- H-covered Si(001)-2×1, with one P atom just under the site, reaction H* + H* → H2(g) (recombinative desorption) at the two atoms of one dimer (Si-H and Si-H), 2.36 nm² cell: rev-vdW-DF2//r²SCAN+rVV10 (remark: not checked against measurements) energy of reaction to the separated products 1.11 eV, reaction energy, final state = products on the surface before desorption 1.08 eV, energy cost of desorbing the gaseous product from the surface 0.04 eV
- amorphous Si3N4 with 4.3 NH2 and 4.3 NH per nm², reaction Ru(tmm)(CO)3 → Ru(tmm)(CO)2* + CO (Ru(tmm)(CO)3 = tricarbonyl(trimethylenemethane)ruthenium) at a full inhibitor layer of butanal (bound by butanal → C4H8O*; 0.9 per nm²), 1.16 nm² cell: HSE06-D3(BJ)//r²SCAN+rVV10 (remark: not checked against measurements; an unconfirmed saddle; its edge-sharing tetrahedra may be unusually reactive; one patch of a glass that a learned potential made; the slab has a lower form) ΔE‡ relative to the separated reactants 0.91 eV, reaction barrier from the adsorbed state 1.73 eV, ΔE_TS, inhibited minus uninhibited surface, each at its best site 0.07 eV
- MnP-type platinum silicide: r²SCAN+rVV10//rev-vdW-DF2 in VASP enthalpy of formation -0.69 eV per atom [measured: formation enthalpy -120 kJ/mol (298.15 K)]
- CH3CC on the (110) surface of molybdenum: RPBE//rev-vdW-DF2 (remark: the same calculation in rev-vdW-DF2 missed its lab check) ΔE_f [CH4(g)/H2(g) reference] 2.42 eV
- hydrogen interstitial close to the amorphous ZrO2/amorphous SiO2 interface, 4.6 Å into the amorphous ZrO2 from interface 1, bonded to 1 O at charge +1, bonded to 3 Zr at charge -1, Fermi level at the VBM of amorphous ZrO2, against H2 molecules: HISS (remark: one site in one model; the H stays a proton, with its electrons on the stack's own atoms; not checked against measurements) E_f (q = 0) 1.73 eV
- the gas-phase dissociative electron attachment e⁻ + SiMe3(SMe) → SiMe3⁻ + SMe: PBE0-D3(BJ)//ωB97X-D3(BJ) (remark: not checked against measurements) 0 K thermochemical threshold energy 3.02 eV
- gaseous ZrCpF3, name: (cyclopentadienyl)trifluorozirconium: binary-encounter-Bethe (BEB) theory on Hartree-Fock orbitals with an ωB97M-V threshold (remark: not checked against measurements; Hartree-Fock's electronic state may differ from DFT's) electron-impact total ionization cross section (TICS) at 10 eV 0.0424 Å², electron-impact total ionization cross section (TICS) at 12 eV 0.608 Å², electron-impact total ionization cross section (TICS) at 15 eV 1.39 Å², electron-impact total ionization cross section (TICS) at 20 eV 3.83 Å², electron-impact total ionization cross section (TICS) at 30 eV 8.73 Å², electron-impact total ionization cross section (TICS) at 50 eV 13.5 Å²
- Zn at the Σ5 (210)[001] symmetric tilt grain boundary in fcc Cu, substituting for Cu, 7.0 solute atoms per nm²: LAK + Landauer transport (remark: the same calculation in r2SCAN missed its lab check on pure metals' clean boundaries; may not be converged) solute contribution to the specific grain boundary resistance 0.001 fΩ m², resistance-area product 0.146 fΩ m², R̄ 14.4 %, specific Landauer conductance (per unit area) 0.9879 ×10¹⁵ S/m²
- gaseous V(O)Me⁻, quartet, anion of: methyloxovanadium: ωB97X-D3(BJ) energy of zero-point vibrations 0.967 eV, smallest harmonic wavenumber 88 cm-1, maximum harmonic wavenumber ν̃_max 3068 cm-1
- amorphous indium gallium zinc oxide with an atomic ratio of In:Ga:Zn = 1:3:2, In atom (neighbours O at 2.06, 2.12, 2.15 and 2.17 Å; H at 1.82 Å; nearest metal Zn at 2.95 Å; 1.82 Å from the defect) at interstitial H (charge -1; as H on metal; nearest metals In at 1.8 Å, Ga at 2.7 Å, Ga at 2.7 Å, Zn at 2.8 Å and Zn at 2.9 Å): r²SCAN ΔSCF (remark: not checked against measurements; a learned potential made the glass; usually not the lowest form at this charge; without the cell's charged background, about 0.2 eV higher per unit of positive charge) In 3d XPS binding energy shift vs. the mean over In atoms in the defect-free film -0.56 eV
- one Ga atom on defect-free freestanding single-layer 1T-SnS2, at its deepest site: r²SCAN+rVV10 (remark: the spin state depends on the k-mesh) Ga magnetic moment (Hirshfeld) 0.01 μ_B, M_tot 1 μ_B
- the Mo adatom on Si-terminated A15 Mo3Si(210), ideal cut, lowest-energy termination: RPBE (remark: the same calculation in r2SCAN missed its lab check on pure metals' adatoms; this ideal face wouldn't be stable in equilibrium) migration energy along [001] 1.48 eV, sum of formation and migration energies for diffusion along [001], stoichiometric composition at 300 °C 1.92 eV, migration barrier perpendicular to [001] 2.73 eV, sum of formation and migration energies for diffusion across [001], stoichiometric composition at 300 °C 3.17 eV